According to PET-MAD-S 1.6 (machine-learned potential), the thallium cadmium zinc fluoride Tl2CdZnF6 (Fm-3m, cubic) (on the lattice of Cs2CdZnF6) (remark: without LO-TO splitting) has an ω_max(Γ) of 454 cm^-1. According to DFT (PBEsol), CaCdH2O2F2 (Pm, monoclinic) (remark: without LO-TO splitting) has an ω_max(Γ) of 3367 cm^-1. According to DFT (r2SCAN), the barium strontium hafnium oxide Ba2SrHf2O7 (I4/mmm, tetragonal) (remark: without LO-TO splitting) has an ω_max(Γ) of 741 cm^-1. According to PET-MAD-S 1.6+D3(BJ) (machine-learned potential), Sr2H2BrI (P4mm, tetragonal) (remark: without LO-TO splitting) has an ω_max(Γ) of 918 cm^-1. According to DFT (PBEsol), the yttrium aluminum oxide YAlO3 (Pnma, orthorhombic) (+2.4% uniaxial strain along [100], other dimensions held) (remark: without LO-TO splitting) has an ω_max(Γ) of 688 cm^-1. According to PET-OMat-S (machine-learned potential), intermetallic IrPt2Al3 (Cmmm, orthorhombic) (remark: without LO-TO splitting) has an ω_max(Γ) of 306 cm^-1. According to DFT (r2SCAN), K4H3F (I4/mmm, tetragonal) (at 6 GPa) (remark: without LO-TO splitting) has an ω_max(Γ) of 827 cm^-1. According to DFT (PBEsol), the cesium lutetium oxide CsLuO2 (P6_3/mmc, hexagonal) (remark: without LO-TO splitting) has an ω_max(Γ) of 476 cm^-1. At the DFT (PBEsol) level, NbSi3CGe3 (R3m, rhombohedral) (remark: without LO-TO splitting) shows an ω_max(Γ) of 640 cm^-1. According to DFT (PBEsol), Mg2GaPN4 (Pmn21) (+0.8% biaxial strain in the (001) plane) (remark: without LO-TO splitting) has an ω_max(Γ) of 918 cm^-1. At the DFT (PBEsol) level, intermetallic ScRhAu2 (P4/mmm, tetragonal) (+3% uniaxial strain along [110]) (remark: without LO-TO splitting) shows an ω_max(Γ) of 229 cm^-1. At the hybrid DFT (HSE06) level, the tantalum titanium indium boride TaTi2InB (P4/mmm, tetragonal) (remark: without LO-TO splitting) shows an ω_max(Γ) of 729 cm^-1. According to N12, stannite-type Cu2ZnSnS4 (+1.5% uniaxial strain along [100]) (remark: without LO-TO splitting) has an ω_max(Γ) of 348 cm^-1. When unstrained Cu2ZnSnS4 (I-4) is measured, the highest zone-centre phonon is 352 cm⁻¹ (single crystal, polarised Raman scattering). At the PET-OMat-S (machine-learned potential) level, La3Y3InGa2Ge3 (C2) (+3% biaxial strain in the (001) plane) (remark: without LO-TO splitting) shows an ω_max(Γ) of 174 cm^-1. At the DFT (PBEsol) level, B3N2P (Imm2) (+3.6% biaxial strain in the (100) plane, other dimensions held) (remark: without LO-TO splitting) shows an ω_max(Γ) of 909 cm^-1. According to DFT (r2SCAN), C49 TiSi2 (Cmcm) (-2% biaxial strain in the (100) plane) (remark: without LO-TO splitting) has an ω_max(Γ) of 489 cm^-1. At the DFT (PBEsol) level, the yttrium rhodium cobalt phosphide YRhCoP2 (I-4m2, tetragonal) (remark: not the ground state; without LO-TO splitting) shows an ω_max(Γ) of 411 cm^-1. According to DFT (PBEsol), TiWPtAl3 (Amm2) (-3% uniaxial strain along [010]) (remark: without LO-TO splitting) has an ω_max(Γ) of 375 cm^-1. At the PET-OMat-S (machine-learned potential) level, intermetallic MgLaAg2Al (I-4m2, tetragonal) (remark: without LO-TO splitting) shows an ω_max(Γ) of 250 cm^-1. According to rev-vdW-DF2, L10 MnAl (remark: without LO-TO splitting) has an ω_max(Γ) of 337 cm^-1. According to hybrid DFT (HSE06), Ga2Al2P3Sb (R3m, rhombohedral) (+6.75% shear strain between [0001] and [1-100]) (remark: without LO-TO splitting) has an ω_max(Γ) of 451 cm^-1. According to hybrid DFT (HSE06), the strontium aluminum oxide SrAlO3 (Pm-3m, cubic) (+3% shear strain between [110] and [001]) (remark: without LO-TO splitting) has an ω_max(Γ) of 633 cm^-1. According to DFT (PBEsol), Cs2LiGaCl6 (P-3m1) (remark: without LO-TO splitting) has an ω_max(Γ) of 359 cm^-1. According to vdW-DF3-opt1, L12 ZrAl3 (Pm-3m) (at 6 GPa) (remark: without LO-TO splitting) has an ω_max(Γ) of 353 cm^-1.